Simulation summary

- B2 Ga5 In1 P8 (R3m): DFT (r2SCAN) volume 19 Å3/atom
- CaMgGe (P-62m): PET-OMat-S (machine-learned potential) volume 23 Å3/atom
- Mg2TiVIr2Zn2 (P-4m2): r2SCAN+SOC volume 15 Å3/atom
- Nb1 W5 (P4/mmm): DFT (PBEsol) volume 16 Å3/atom
- Al1 As3 Ga4 Sb2 (Imm2), +1.5% isotropic strain within the (100) plane: hybrid DFT (HSE06) volume 26 Å3/atom
- Al1 As1 B5 P5 (P3m1), ε_[11-20] = -1.5%, uniaxial: PET-OMat-S (machine-learned potential) volume 13 Å3/atom
- As2 In2 O1 Rb2 (C2/m): PBEsol+D3(BJ) volume 25 Å3/atom
- Sr2ScAuO6 (Fm-3m), at 6 GPa: DFT (r2SCAN) volume 13 Å3/atom
- EuPtAl2 (Cmcm): HSE12s volume 22 Å3/atom
- PbGe3SSe3 (Cm), -2.25% uniaxial strain along [010]: vdW-DF2 volume 29 Å3/atom
- Ca2ScTaO6 (P4/mmm): DFT (r2SCAN) volume 13 Å3/atom
- cubic perovskite CaVO3: LDA+U volume 11 Å3/atom
- Al1 Au1 Se1 Te1 (P4mm), at 4 gigapascals: MACE-MPA-0 (machine-learned potential) volume 22 Å3/atom
- Co2 Fe3 Ni1 (P-3m1): MACE-MPA-0 (machine-learned potential) volume 12 Å3/atom
- brookite TiO2 (Pbca): DFT (r2SCAN) volume 11 Å3/atom; vs measured: volume = 10.72 Å³/atom (diffraction)
- Ca3 Mn1 Ni1 O6 (R-3c), -3.6% isotropic strain within the (11-20) plane: DFT (PBEsol) (remark: not the ground state) volume 11 Å3/atom